formula; symmetry; system; functional; remark; result; measured
Co2Al5; P63/mmc; -; rev-vdW-DF2; -; formation energy from the elements -0.46 eV atom⁻¹; formation enthalpy = -290 kJ/mol (experimental value quoted from de Boer et al.)
reaction WF4(OH)(g) + e⁻ → WF3(OH)⁺(g) + F(g) + 2e⁻; -; -; B2GP-PLYP-D3(BJ)//ωB97X-D3(BJ); not checked against measurements; thermochemical onset at 0 K 13.08 eV; -
Al; Fm-3m; Mn-F pair (Mn on Al's site and F off-centre on a vacant Al site), 108-site supercell; r²SCAN; "this method missed its lab check on indium's pairs in Cu and Ag; may include binding to the vacancy beside F; may not be converged with the k-mesh"; binding energy E_b in the most energetically favorable arrangement identified (positive values indicate attraction) 0.062 eV; -
Zr adatom on free-standing 1H-WS2 monolayer with a W monovacancy; -; -; HSE06+rVV10 on r2SCAN+rVV10 geometries; the same calculation in r2SCAN+rVV10 missed its lab check; "E_bind at the most favourable binding site, free-atom reference, positive when bound 14.46 eV; energy of the lowest-energy site referenced to the adatom on the pristine sheet -12.12 eV"; -